DFT results

CuCo2 (space group P-3m1, No. 164), (10-10) slab, 8.5 Å thick film by DFT (PBEsol) -> D(E) averaged from about 0.2 eV below to about 0.2 eV above E_F 0.867 states/eV per atom, electron spin polarization in an energy window around E_F -61.99 %, largest atomic spin magnetic moment 1.793 μ_B
CoNiSi4 (space group R-3m, No. 166), (11-20) slab, 7.6 Å thick film by DFT (PBE) -> mean nearest-neighbour (NN) spacing 2.322 angstrom, distance between the top and bottom atomic planes of the slab 5.845 angstrom, shortest interatomic contact 2.293 angstrom
SnZrS4 (space group P3m1, No. 156), In(Sn), site fraction 1/4 by r2SCAN+D3(BJ) (remark: doubtful: the moment doesn't fit the electron count, so bands are partly filled on this k-mesh) -> net spin magnetization integrated over the cell 0.637 μ_B, largest atomic spin magnetic moment 0.072 μ_B
FeSb (space group P63/mmc), (11-20) surface, 8.0 Å film by DFT (PBEsol) (remark: doubtful: it includes the strain energy of another functional's geometry) -> surface energy 1.5 J m⁻²
CrGe2SeS2 (space group Immm, No. 71) by SCAN (remark: doubtful: it includes the strain energy of another functional's geometry) -> ΔH_mix relative to CrGe2Se3 (Immm) and CrGe2S3 (Immm) 9.024 meV atom⁻¹
Ta2YLaO8 (space group P2, No. 3), W(Ta) (site 1 of 2), site fraction 1/4 by DFT (PBE) (remark: doubtful: it includes the strain energy of another functional's geometry) -> substitutional energy 3.6 eV
potassium monofluorophosphate (space group Pnma, No. 62), neutral V(K) (7-fold site), periodic cell with 28 atoms by r2SCAN meta-GGA -> largest atomic spin magnetic moment 0.096 μ_B
C54 titanium disilicide (space group Fddd, No. 70), (0 1 0) slab, 6.2 Å thick film by SevenNet-0 (machine-learned potential) -> surface energy 1.5 J m⁻²
AlGaSe3 (space group Cc, No. 9), (0 1 0) slab, 6.8 Å thick film by DFT (PBEsol) -> EA 4.3 eV
Ge4S2SeTe (space group Pm) by rev-vdW-DF2 (remark: doubtful: the gap is so narrow that the bands may be inverted) -> hole effective mass m_h* harmonically averaged over directions 0.208 m0
GaIn5N6 (space group P31m, No. 157), (10-10) slab, 15.6 Å thick film by optB88-vdW -> EA 5.2 eV
monoclinic As2Se3 (space group P21/c), sheet, 3 layers by PBE0@PBE -> IP 6.2 eV
cristobalite-type AlPO4 (space group I-4) by MACE-MPA-0 (machine-learned potential) -> volume 16 Å^3/atom; vs observed: AlPO4 (P3121): volume = 12.86 Å³/atom (diffraction)
B2 cobalt aluminide (space group Pm-3m, No. 221), Ru(Co), x_Ru = 25% by DFT (PBE) -> length of lattice vector a 2.897 angstrom, average distance from the impurity site to the 8 nearest atoms 2.509 angstrom, relative variation of the volume per atom 4.851 %
Ba3P (space group P-31m, No. 162), K(Ba), site fraction 1/18 by BLYP (remark: doubtful: it includes the strain energy of another functional's geometry) -> substitutional energy 0.3 eV
fluorite-type In2Au by DFT (PBEsol) -> volume 23 Å^3/atom; vs observed: volume = 22.91 Å³/atom (diffraction)